First-principles data

r²SCAN predicts that C15 ZrMo2 (Fd-3m) (remark: without LO-TO splitting) has a highest optical phonon frequency at Γ of 320 cm-1.
r2SCAN+rVV10 gives C7H5CuN3O2 (Pnma) (remark: without LO-TO splitting) a highest optical phonon frequency at Γ of 3209 cm-1.
r²SCAN gives thortveitite-type magnesium diarsenate (remark: has imaginary modes; without LO-TO splitting) a highest optical phonon frequency at Γ of 1006 cm-1. In the lab, it shows a highest zone-centre phonon of 1006 cm⁻¹ (powder, highest infrared absorption maximum).
r²SCAN predicts that HfAgGeO$_5$ (C2/c) (remark: has imaginary modes; without LO-TO splitting) has a highest optical phonon frequency at Γ of 860 cm-1.
r²SCAN gives CrCsP$_2$S$_7$ (C2) (remark: without LO-TO splitting) a highest optical phonon frequency at Γ of 596 cm-1.
r²SCAN predicts that Ta$_3$Ba$_7$O$_{15}$ (P1) (remark: without LO-TO splitting) has a highest optical phonon frequency at Γ of 800 cm-1.
r²SCAN predicts that lanthanum dititanate (Cmc2$_1$) (remark: without LO-TO splitting) has a highest optical phonon frequency at Γ of 816 cm-1.
r²SCAN gives MgZrS$_3$O$_{12}$ (R3c) (remark: has imaginary modes; without LO-TO splitting) a highest optical phonon frequency at Γ of 1378 cm-1.
r²SCAN gives Y3AsO7 (Cmcm) (remark: has imaginary modes; without LO-TO splitting) a highest optical phonon frequency at Γ of 751 cm-1.
r²SCAN gives L12 GaFe$_3$ (Pm$\bar{3}$m) (remark: without LO-TO splitting) a highest optical phonon frequency at Γ of 308 cm-1.
r²SCAN predicts that SnAl$_4$S$_7$ (Pc) (remark: without LO-TO splitting) has a highest optical phonon frequency at Γ of 520 cm-1.
r²SCAN predicts that Dy3BeCrS7 (P63) (remark: without LO-TO splitting) has a highest optical phonon frequency at Γ of 542 cm-1.